Calculated properties

PET-OMATPES (a learned potential that was trained on r²SCAN), at its own relaxed structure and not DFT's run on epsilon-iron monosilicide finished: formation enthalpy = -0.3 eV per atom [lab value: formation enthalpy = -78.8 kJ/mol (298.15 K)]
r²SCAN0 run on cubic caesium [#229] finished: length of lattice vector a = 6.296 Å [lab value: a = 6.141 Å (cI2, 298 K)]
BEEF-vdW, with its ensemble's spread run on C15 ZrCo2 [Fd-3m] finished: formation enthalpy = -0.3 eV per atom [lab value: formation enthalpy = -107 kJ/mol (298 K, direct synthesis calorimetry)]
revPBE run on Ta2AlC MAX phase [P63/mmc] finished: elastic stiffness c33 = 319 GPa, elastic stiffness c44 = 148 GPa, elastic stiffness c66 = 110 GPa